Simulation summary

Ir-Rh-Co compound IrRh2Co3 (P1, triclinic) by r²SCAN => lattice constant a 2.671 Å, lattice constant b 4.917 Å, lattice constant c 6.250 Å, density 12.57 g/cm³, mean distance to the nearest neighbour 2.528 Å, mean distance from Ir to its 12 nearest neighbours 2.614 Å
ordered Mg0.2Zn0.8O (Cm, monoclinic) by GGA-PBEsol => lattice constant a 10.67 Å, lattice constant b 3.228 Å, lattice constant c 7.877 Å, density 5.154 g/cm³, mean distance to the nearest neighbour 1.966 Å, β of the conventional cell 119.7 °
ordered AlP0.5As0.5 (P-4m2, tetragonal), Te-on-P substitution, 1 in every 8 substituted by GGA-PBE => lattice constant a 3.999 Å, lattice constant c 5.645 Å, mean distance from the doped site to its 4 nearest neighbours 2.714 Å, change in volume per atom 1.883 %
ordered Ga0.5Al0.5As0.25Sb0.75 (R3m, rhombohedral) by GGA-PBEsol => lattice constant a 4.255 Å, lattice constant c 41.71 Å
ordered PtS0.5SeTe0.5 (P3m1, trigonal), Cl-on-S substitution, 1 in every 4 substituted by PBE+D3(BJ) => lattice constant a 3.808 Å, lattice constant c 9.749 Å, mean distance from the doped site to its 3 nearest neighbours 2.652 Å, change in volume per atom 1.684 %
ordered MgSn0.25Ge0.25Si0.5N2 (P1, triclinic) by GGA-PBEsol => lattice constant a 5.161 Å, lattice constant b 5.494 Å, lattice constant c 6.607 Å
ordered Hf0.5Zr0.5S2 (P2/m, monoclinic) by PBE+D3(BJ) => lattice constant a 5.737 Å, lattice constant b 3.615 Å, lattice constant c 6.263 Å, density 5.087 g/cm³, mean distance to the nearest neighbour 2.539 Å, mean distance from Hf to its 6 nearest neighbours 2.537 Å
EuO (Fm-3m) by GGA-PBE => lattice constant a 5.057 Å, density 8.628 g/cm³, mean distance to the nearest neighbour 2.528 Å, shortest distance between two atoms 2.528 Å; vs experiment: a = 5.144 Å (298.15 K), density = 8.25 g/cm³ (halite, calculated from molar volume)
tantalum titanium carbide Ta3TiC4 (P4/mmm, tetragonal) by GGA-PBEsol => lattice constant a 3.122 Å, lattice constant c 8.813 Å
ordered Hf0.5Zr0.5O2 (P-4m2, tetragonal), Cu-on-Zr substitution, 1 in every 4 substituted by GGA-PBE => lattice constant a 3.623 Å, lattice constant c 5.105 Å, mean distance from the doped site to its 4 nearest neighbours 1.968 Å
Li2TaNbO6 (R3), Mo substituting for Ta, 1 in 4 by DFT-LDA => lattice constant a 5.076 Å, lattice constant c 13.65 Å, mean distance from the doped site to its 6 nearest neighbours 1.934 Å, change in volume per atom -0.329 %
potassium tin oxide K2SnO3 (Pnma, orthorhombic) by GGA-PBEsol => lattice constant a 5.768 Å, lattice constant b 10.36 Å, lattice constant c 6.989 Å; vs experiment: a = 5.74, b = 10.34, c = 7.14 Å (diffraction, on the paper's own axes)
TiNiGe2 (Pmn21) by GGA-PBEsol => lattice constant a 3.873 Å, lattice constant b 5.767 Å, lattice constant c 5.126 Å, density 7.304 g/cm³, mean distance to the nearest neighbour 2.443 Å, shortest distance between two atoms 2.403 Å
M-type LuTaO4 (C2/c, monoclinic) by GGA-PBE => lattice constant a 6.939 Å, lattice constant b 10.88 Å, lattice constant c 5.050 Å, density 9.700 g/cm³, mean distance to the nearest neighbour 1.968 Å, β of the conventional cell 131.1 °; vs experiment: LuTaO4 (phase not stated): density = 9.75 g/cm³
Ti-Mo compound TiMo (Pm-3m, cubic), Hf-on-Ti substitution, 1 in every 16 substituted by r²SCAN => lattice constant a 3.166 Å, mean distance from the doped site to its 8 nearest neighbours 2.804 Å, change in volume per atom 1.007 %
tantalum tungsten molybdenum sulfide TaW2MoS8 (Pmm2, orthorhombic) by PBE+D3(BJ) => lattice constant a 3.193 Å, lattice constant b 11.98 Å, lattice constant c 5.535 Å
GeBi2Te4 (R3m, rhombohedral), Sb-on-Ge substitution, 1 in every 4 substituted by rVV10 => lattice constant a 4.464 Å, lattice constant c 42.10 Å, mean distance from the doped site to its 3 nearest neighbours 3.002 Å, change in volume per atom 1.447 %
CdHfO3 (R3c) by GGA-PBEsol => lattice constant a 5.522 Å, lattice constant c 14.32 Å
gallium aluminum phosphide GaAl2P3 (P3m1, trigonal) by GGA-PBEsol => lattice constant a 3.861 Å, lattice constant c 9.455 Å, density 2.946 g/cm³, mean distance to the nearest neighbour 2.363 Å, shortest distance between two atoms 2.359 Å
TiPtS2Se2 (P3m1, trigonal), Cl-on-Se substitution (next to 3 Pt), 12.5% Cl doping by rev-vdW-DF2 => lattice constant a 3.547 Å, lattice constant c 11.23 Å, mean distance from the doped site to its 3 nearest neighbours 2.518 Å, change in volume per atom -2.659 %
WMoSe2Te2 (P3m1) by rev-vdW-DF2 => lattice constant a 3.418 Å, lattice constant c 13.59 Å
C54-TiSi2 by GGA-PBE => lattice constant a 4.806 Å, lattice constant b 8.267 Å, lattice constant c 8.557 Å, density 4.065 g/cm³, mean distance to the nearest neighbour 2.541 Å, shortest distance between two atoms 2.533 Å; vs experiment: a = 4.8, b = 8.268, c = 8.552 Å (diffraction, on the paper's own axes), density = 4.07 g/cm³
AlB2N3 (Imm2, orthorhombic), C-on-N substitution (4-fold site), 1 in every 15 substituted by GGA-PBE => lattice constant a 2.712 Å, lattice constant b 8.293 Å, lattice constant c 3.958 Å, mean distance from the doped site to its 2 nearest neighbours 1.592 Å, change in volume per atom 0.741 %
SnPbGe2Se2S2 (Pm) by rVV10 => lattice constant a 4.382 Å, lattice constant b 4.064 Å, lattice constant c 11.48 Å, density 5.630 g/cm³, mean distance to the nearest neighbour 2.567 Å, mean distance from Se to its nearest neighbour 2.664 Å
CaHfO2F2 (R3m) by GGA-PBEsol => lattice constant a 3.668 Å, lattice constant c 18.54 Å
nickel gallium antimonide Ni3Ga2Sb2 (C2/m, monoclinic) by GGA-PBE => lattice constant a 12.28 Å, lattice constant b 3.825 Å, lattice constant c 5.697 Å, density 7.676 g/cm³, mean distance to the nearest neighbour 2.442 Å, β of the conventional cell 115.3 °
titanium tin sulfide TiSn2S6 (P-3m1, trigonal), Zr-on-Sn substitution, 1 in every 8 substituted by r2SCAN+D3(BJ) => lattice constant a 3.586 Å, lattice constant c 17.60 Å, mean distance from the doped site to its 6 nearest neighbours 2.564 Å, change in volume per atom 0.070 %
SiGe (P-3m1), under -1.2% of biaxial strain in the (0001) plane by GGA-PBEsol => lattice constant a 3.869 Å, lattice constant c 12.96 Å
ordered In0.5Ga0.5P0.5As0.5 (Cm, monoclinic) by GGA-PBE => lattice constant a 15.33 Å, lattice constant b 4.109 Å, lattice constant c 7.165 Å, density 4.823 g/cm³, mean distance to the nearest neighbour 2.488 Å, β of the conventional cell 117.6 °
GaAlSbBi (R3m, rhombohedral), Ge-on-Sb substitution, 1 in every 7 substituted by GGA-PBE => lattice constant a 4.433 Å, mean distance from the doped site to its 4 nearest neighbours 2.514 Å
Ge3Si2C (Imm2), Bi substituting for Ge (next to 2 C), 6.67% Bi by DFT-LDA => lattice constant a 3.733 Å, lattice constant b 10.93 Å, lattice constant c 5.172 Å, mean distance from the doped site to its 2 nearest neighbours 2.527 Å, change in volume per atom 2.750 %
ordered Mg0.5Zn0.5O (P-4m2, tetragonal), Ga-on-Zn substitution, 10% Ga doping by GGA-PBEsol => lattice constant a 3.251 Å, lattice constant c 4.508 Å, mean distance from the doped site to its 4 nearest neighbours 1.887 Å, change in volume per atom 0.761 %